DFT results

According to DFT (PBEsol), orthorhombic Ag10AuPt (space group Fmmm) has a bulk modulus of 135 GPa.
According to r²SCAN+D3(BJ)-ATM, trigonal HKNaSb (space group P3m1) has a formation energy per atom of -0.4 eV atom⁻¹.
At the r2SCAN meta-GGA level, trigonal MgS3Zn2 (space group P3m1) ((0001) in-plane biaxial strain of +1%) shows an out-of-plane strain normal to (0001) of -0.655 %.
At the PET-MAD-S 1.6+D3(BJ) (machine-learned potential) level, triclinic As2OSSe (space group P1) ((010) in-plane biaxial strain of -1.6%) shows a V/N of 21 Å^3/atom.
At the r2SCAN meta-GGA level, cubic CaF2 (space group Fm-3m) shows a bulk modulus of 91 GPa. When it is measured, the bulk modulus is 86.3 GPa (fluorite, 298 K, adiabatic, from single-crystal constants).
At the vdW-DF-cx level, tetragonal ordered YTe0.5Se1.5 (space group P-4m2) shows a formation energy per atom of -1.6 eV atom⁻¹.
According to r2SCAN meta-GGA, tetragonal AgF4Sr (space group I4/mcm) has a unit-cell parameter a of 5.775 Å, a c-axis length of 11.10 Å, a ρ_calc of 4.872 g/cm^3, a nearest-neighbor distance averaged over all atoms of 2.164 Å and an average bond length from Ag to its 4 closest atoms of 2.098 Å. In experiments on it, a = 5.73 Å (powder, Guinier X-ray diffraction).
At the WC level, trigonal SSc2 (space group P-3m1) (uniaxially strained by +3.6% along [1-100]) shows a lowest zone-center optical phonon frequency (negative if imaginary) of 177.0 cm⁻¹.
At the HSE06 hybrid DFT level, monoclinic BeBrCl3Cu2 (space group Cm) ((010) in-plane biaxial strain of -2.4%) shows a unit-cell parameter a of 7.652 Å, a lattice constant b of 8.162 Å, a c-axis length of 6.063 Å, a ρ_calc of 3.560 g/cm^3, a nearest-neighbor distance averaged over all atoms of 2.135 Å and a distance from beryllium to the closest atom in its first coordination shell of 2.014 Å.
At the HISS level, tetragonal HfLi2Zn3 (space group P4/mmm) shows a V/N of 16 Å^3/atom.
According to DFT (PBEsol), MgHg3S4 (space group I-42m) (remark: doubtful) has a lattice thermal conductivity parallel to c (300 K) of 1.000 W/m-K.
At the r2SCAN meta-GGA level, hexagonal ordered Mg0.875Zn0.125 (space group P-6m2) shows a formation energy per atom of 0.0 eV atom⁻¹.
At the DFT (PBEsol) level, L12 Pd3Ti ((111) in-plane biaxial strain of +0.75%) shows a calculated Eg of 0.0 eV.
At the HISS level, TiTaGaC (space group P-3m1) (+3% biaxial strain in the (0001) plane) shows a calculated Eg of 0.0 eV.
At the r2SCAN meta-GGA level, Ba2WO5 (space group Pnma) (+1% uniaxial strain along [001]) shows a longest O bond length in the first coordination shell of 2.086 Å and an average transverse strain of -0.297 %.
According to PET-OMAD-S (machine-learned potential), rhombohedral ordered In0.8Al0.2As (space group R3m) has a lowest zone-center optical phonon frequency (negative if imaginary) of 31.18 cm⁻¹, an average lattice thermal conductivity at 300 K of 13.42 W/m-K, a basal-plane (⊥ c) lattice thermal conductivity at T = 300 K of 15.15 W/m-K and a directionally averaged lattice thermal conductivity at 300 K without isotope scattering of 13.44 W/m-K.
At the DFT (PBEsol) level, monoclinic Al4As4GaInP2 (space group Cm) ((100) biaxial strain, ε∥ = +3%, ε⊥ = 0) shows a calculated Eg of 1.0 eV.
According to DFT-LDA, α-CrO4Sr2 has a total magnetic moment per atom of 0.3 μB/atom.
At the DFT-LDA level, LiPbSb (space group F-43m) shows a V/N of 30 Å^3/atom.
At the HSE06 hybrid DFT level, trigonal As5Ga5InSb (space group P3m1) shows a calculated minimum direct energy gap of 0.250 eV.
According to PBEsol+SOC, rhombohedral O2PbV (space group R-3m) (uniaxially strained by -1% along [11-20]) has a density of states within about 0.2 eV of the Fermi energy of 0.877 states/eV per atom, a largest atomic spin magnetic moment of 1.664 Bohr magnetons and a largest magnitude of the atomic orbital moment μL of 0.051 Bohr magnetons.
According to HSE06 hybrid DFT, cubic Ag3FO4S (space group P-43m) (P = 8 GPa) has a calculated minimum direct energy gap of 3.818 eV.
According to SevenNet-0+D3(BJ) (machine-learned potential), rhombohedral Al2Bi3GaH3Rb3 (space group R3) (uniaxially strained by +3% along [1-100], zero transverse strain) (remark: without LO-TO splitting) has a maximum zone-center phonon frequency (no LO-TO splitting) of 1560 cm⁻¹.
According to r²SCAN+SOC, orthorhombic ordered Ba0.5Sr0.5Mg2AuAg (space group Amm2) has a density of states within about 0.4 eV of the Fermi energy of 0.500 states/eV per atom and a ΔE_mix vs. I4mm BaMg2AuAg and I4mm SrMg2AuAg of 4.054 meV/atom.